Q: What does r2SCAN meta-GGA give for ZrPtSi (space group P63mc, no. 186)?
A: The enthalpy of formation is -1.1 eV per atom.

Task: estimate the r2SCAN meta-GGA result for Cu3Ru4O12 (space group P-1).
Answer: enthalpy of formation -0.9 eV per atom

Task: estimate the r2SCAN meta-GGA result for RbCuF4 (space group I4/mcm, no. 140).
Answer: enthalpy of formation -2.1 eV per atom

Q: What does r2SCAN+rVV10 give for CsCaCl3 (space group Cmcm, no. 63)?
A: The enthalpy of formation is -2.7 eV per atom.

Task: estimate the r2SCAN meta-GGA result for Mn2CuGe (space group P4/mmm, no. 123).
Answer: enthalpy of formation -0.1 eV per atom

Q: What does HSEsol give for AgGaSiS4 (space group I-4, no. 82)?
A: The enthalpy of formation is -0.7 eV per atom.

Task: estimate the r2SCAN meta-GGA result for Co4H (space group Ibam, no. 72).
Answer: enthalpy of formation 0.1 eV per atom

Task: estimate the r2SCAN meta-GGA result for TiRu3B (space group Pm-3m, no. 221).
Answer: enthalpy of formation -0.3 eV per atom

Task: estimate the DFT (PBE) result for ScTiSi (space group P4/nmm, no. 129).
Answer: enthalpy of formation -0.7 eV per atom

Task: estimate the r2SCAN meta-GGA result for Li2Eu2Be3F12 (space group P213, no. 198).
Answer: enthalpy of formation -3.5 eV per atom

Task: estimate the r2SCAN meta-GGA result for Ti2WIn (space group Fm-3m, no. 225).
Answer: enthalpy of formation -0.1 eV per atom

Task: estimate the r2SCAN meta-GGA result for Ra3Bi2O6 (space group Cmcm, no. 63).
Answer: enthalpy of formation -2.1 eV per atom

Task: estimate the r2SCAN+U+rVV10 result for Cs3CoO3I (space group P21).
Answer: enthalpy of formation -1.4 eV per atom

Q: What does r2SCAN+rVV10 give for HfNbTe (space group P4/nmm, no. 129)?
A: The enthalpy of formation is -0.5 eV per atom.

Q: What does r2SCAN meta-GGA give for USiO5 (space group P4/n, no. 85)?
A: The enthalpy of formation is -3.1 eV per atom.

Q: What does r2SCAN+rVV10 give for NaFe2OsO6 (space group R3, no. 146)?
A: The enthalpy of formation is -1.5 eV per atom.

Q: What does r2SCAN+rVV10 give for Cs4AgCl3 (space group Pm-3m, no. 221)?
A: The enthalpy of formation is -1.6 eV per atom.

Q: What does r2SCAN meta-GGA give for LuFe4Si2 (space group P42/mnm, no. 136) (no spin)?
A: The enthalpy of formation is -0.1 eV per atom.

Task: estimate the r2SCAN meta-GGA result for Y3Ni2Ge3Si (space group P-62m, no. 189).
Answer: enthalpy of formation -0.8 eV per atom

Task: estimate the r2SCAN meta-GGA result for CeYAs (space group I4/mmm, no. 139).
Answer: enthalpy of formation -1.2 eV per atom

Task: estimate the r2SCAN meta-GGA result for Li5ZrN3 (space group R3m, no. 160).
Answer: enthalpy of formation -0.8 eV per atom

Task: estimate the r2SCAN meta-GGA result for LiAg2RhF6 (space group R-3, no. 148).
Answer: enthalpy of formation -1.9 eV per atom

Experimentally, CsICl2 (R-3m) has a formation enthalpy of -511 kJ/mol (powder, reaction calorimetry with aqueous silver nitrate).
Task: estimate the r2SCAN+rVV10 result for CsICl2 (space group P4/mmm, no. 123).
Answer: enthalpy of formation -1.3 eV per atom

Q: What does r2SCAN meta-GGA give for Co2Ga2Se2S3 (space group P-3m1)?
A: The enthalpy of formation is -0.6 eV per atom.

Q: What does DFT (PBE) give for Mn2TeO6 (space group P-31c, no. 163)?
A: The enthalpy of formation is -1.3 eV per atom.

Q: What does r2SCAN+rVV10 give for Cs2KP (space group F-43m)?
A: The enthalpy of formation is -0.3 eV per atom.

Q: What does r2SCAN meta-GGA give for Mn2Fe3NiAs2 (space group Amm2)?
A: The enthalpy of formation is -0.2 eV per atom.

Task: estimate the DFT (PBE) result for TlTaCl6 (space group F-43m, no. 216).
Answer: enthalpy of formation -1.4 eV per atom

Q: What does r2SCAN meta-GGA give for Y3SiBi2 (space group Cmcm, no. 63)?
A: The enthalpy of formation is -0.9 eV per atom.

Task: estimate the r2SCAN meta-GGA result for LuScAg2Si2 (space group P-6m2).
Answer: enthalpy of formation -0.5 eV per atom

Q: What does r2SCAN meta-GGA give for AcRu2As2 (space group I4/mmm, no. 139)?
A: The enthalpy of formation is -0.8 eV per atom.

Q: What does r2SCAN+rVV10 give for Ca3Ac2Sn3 (space group P63/mcm, no. 193)?
A: The enthalpy of formation is -0.8 eV per atom.